Computed values

vdW-DF2 predicts that a (100)-oriented surface of lutetium indium oxide (LuInO3) (#62) (d_slab = 11.4 Å) has a calculated band gap of 1.6 eV.
HSE06 hybrid DFT predicts that a (11-20)-oriented surface of TaMo2CN2 (#187) (d_slab = 5.8 Å) has a calculated band gap of 0.0 eV.
vdW-DF-C09 gives ordered Mg0.25Zn0.75Ge0.5Si0.5O3 (#1) a calculated band gap of 3.1 eV.
HSE06 hybrid DFT gives a (100)-oriented surface of rubidium potassium platinum telluride (RbKPtTe2) (#44) (d_slab = 4.0 Å) a calculated band gap of 0.4 eV.
r2SCAN meta-GGA predicts that ordered Rb0.5K0.5CaSb (#99) has a calculated band gap of 1.9 eV.
HSE06 hybrid DFT gives a (100) film of CoAu2Zn5 (about 8 Å thick (on the ordered crystal's own axes), with Pt for the outermost Au) a calculated band gap of 0.0 eV.
HSE06 hybrid DFT predicts that barium manganese phosphide (BaMnP) (#129) has a calculated band gap of 0.0 eV.
HSE06 hybrid DFT gives Rb2CdCl2Br2 (I4/mmm) a calculated band gap of 4.0 eV.
HSE06 hybrid DFT gives ordered CoNiGe0.5Si1.5 (#42) a calculated band gap of 0.0 eV.
r2SCAN meta-GGA gives a (010)-oriented surface of intermetallic Nb2Co3Ag (#40) (d_slab = 8.3 Å) a calculated band gap of 0.0 eV.
HSE03 gives the (110) surface of Ca2PtAu (P4/mmm) (5.0 Å film) a calculated band gap of 0.0 eV.
HSE12 predicts that molybdenum vanadium sulfide (MoVS4) (#8) has a calculated band gap of 0.0 eV.
r2SCAN meta-GGA gives a freestanding sheet of vanadium tin selenide (VSnSe4) (#12) (1 layer thick) a calculated band gap of 0.0 eV.
HSEsol predicts that a (11-20)-oriented surface of lithium uranium nitride (Li2UN2) (#164) (d_slab = 3.4 Å) (remark: doubtful) has a calculated band gap of 0.3 eV.
HSE06 hybrid DFT predicts that a (11-20)-oriented surface of intermetallic BaGa (#194) (d_slab = 14.0 Å) has a calculated band gap of 0.0 eV.
DFT (PBEsol) predicts that a (100)-oriented surface of CoAl2TeO8 (#65) (d_slab = 9.2 Å) has a calculated band gap of 0.0 eV.
HSE06 hybrid DFT gives a (010)-oriented surface of intermetallic RuIrCo4 (#38) (d_slab = 6.5 Å) a calculated band gap of 0.0 eV.
rMS-RPBEl predicts that molybdenum chromium arsenide (MoCrAs4) (#8) has a calculated band gap of 0.0 eV.
DFT (PBEsol) gives CsMgBr3 (caesium magnesium bromide) (#194) a calculated band gap of 4.1 eV.
HSE06 hybrid DFT gives a (110)-oriented surface of intermetallic Sr3Ca4Zn (#123) (d_slab = 13.7 Å) a calculated band gap of 0.0 eV.
BLYP gives Pd6AlCd (P4/mmm) a calculated band gap of 0.0 eV.
DFT (PBEsol) gives a (101)-oriented surface of ordered Zr2Ge0.5Si0.5 (#124) (d_slab = 6.2 Å) a calculated band gap of 0.0 eV.
r²SCAN+D3(BJ) gives a freestanding sheet of HgTeSe2 (#12) (layer count 5) a calculated band gap of 0.7 eV.
BLYP predicts that a (110) thin film of intermetallic NbPdZn2 (thickness: approx. 8 Å, indexing: ordered cell, substitution: Ta for outermost Nb) has a calculated band gap of 0.0 eV.
rVV10 gives a freestanding sheet of PtTe2 (platinum ditelluride) (#186) (1 layer thick) a calculated band gap of 0.6 eV. Experimentally, PtTe2 (layered 1T, P-3m1) has a band gap of 0.5 eV (monolayer, scanning tunneling spectroscopy).
HSE06 hybrid DFT gives a (110)-oriented surface of intermetallic Fe3PtPd2 (#47) (d_slab = 8.7 Å) a calculated band gap of 0.0 eV.
HSE06 hybrid DFT gives a (001)-oriented surface of cobalt chromium phosphide (CoCrP2) (#11) (d_slab = 5.8 Å) a calculated band gap of 0.0 eV.
MN12-SX gives CsTl3K4S4 (Pm) a calculated band gap of 2.2 eV.
HSE12s predicts that a (110)-oriented surface of cesium thallium manganese chloride (Cs2TlMnCl6) (#225) (d_slab = 14.9 Å) has a calculated band gap of 0.0 eV.
HSE06 hybrid DFT gives a (111)-oriented surface of intermetallic PdIn2 (#225) (d_slab = 11.0 Å) a calculated band gap of 0.0 eV.
HSE06 hybrid DFT predicts that Co4NiAg3 (Cmmm) has a calculated band gap of 0.0 eV.
HSEsol predicts that HfTaSe2Te2 (P2/m) has a calculated band gap of 0.0 eV.